orthorhombic K2MnSe2 in #72
functional: r2SCAN+rVV10
D_calc: 3.30 g/cm^3
E_hull (compound itself excluded from the hull): -37 meV per atom
cohesive energy: 3.43 eV atom⁻¹

La2SnSe3 in P-4m2
functional: hybrid DFT (HSE06)
net magnetic moment μ: 0.00 Bohr magnetons per atom

Hf9Ti3Re2 in P63/mmc
functional: a learned potential, which relaxed it where DFT didn't
relaxed volume (MLIP only): 20.26 Å^3/atom
formation energy ΔEf predicted by a machine-learned interatomic potential (MLIP) for its own relaxed structure: -0.034 eV atom⁻¹
energy relative to competing phases after MLIP-only relaxation: 107 meV per atom

Li2NiF4 in P2
functional: DFT (r2SCAN)
remark: the magnetic order is undecided
maximum local moment m_max: 1.71 Bohr magnetons
saturation magnetization: 0.20 T
lowest energy among non-FM spin configurations, referenced to FM: -16 meV per magnetic atom

orthorhombic PbSnSeS in #26
functional: r2SCAN+rVV10
net magnetic moment μ: 0.00 Bohr magnetons per atom

orthorhombic Sr2Mn2BiAs3 in #44
functional: hybrid DFT (HSE06)
calculated min. direct gap: 0.59 eV
D_calc: 5.87 g/cm^3

rhombohedral Ti3Ta2S6 in #166
functional: r2SCAN+D3
volume: 15.9 Å^3/atom

Cs2KLaP2 in Ibam
functional: hybrid DFT (HSE06)
calculated E_gap: 1.95 eV

cubic GdAuBi in #216
functional: DFT (r2SCAN)
maximum local moment m_max: 7.07 Bohr magnetons
saturation magnetization: 0.00 T
modulus of the electron spin polarization P(EF): 0.0 %
lowest energy among non-FM spin configurations, referenced to FM: -15 meV per magnetic atom

orthorhombic CaGdCrO4 in #39
functional: DFT (r2SCAN)
maximum local moment m_max: 6.82 Bohr magnetons
saturation magnetization: 0.00 T
lowest energy among non-FM spin configurations, referenced to FM: -52 meV per magnetic atom

monoclinic ordered K0.4Na1.6O in #12
functional: hybrid DFT (HSE06)
calculated E_gap: 3.01 eV

tetragonal LiGaS2 in #122
functional: hybrid DFT (HSE06)
calculated E_gap: 4.22 eV
experiment: LiGaS2 (orthorhombic Pna21): band gap 4.15 eV (single crystal, optical absorption)

triclinic CsSnBSe3 in #2
functional: DFT (r2SCAN)
D_calc: 4.06 g/cm^3
E_hull (compound itself excluded from the hull): 110 meV per atom
cohesive energy: 3.59 eV atom⁻¹

L21 Co2TaAl
functional: DFT (PBE)
D_calc: 10.24 g/cm^3
E_hull (compound itself excluded from the hull): -49 meV per atom
cohesive energy: 5.88 eV atom⁻¹
DOS(EF): 0.23 per eV per atom

tetragonal Rb2SiI6 in #128
functional: r2SCAN+rVV10
calculated E_gap: 0.68 eV

monoclinic TmP5 in #11
functional: DFT (r2SCAN)
volume: 19.9 Å^3/atom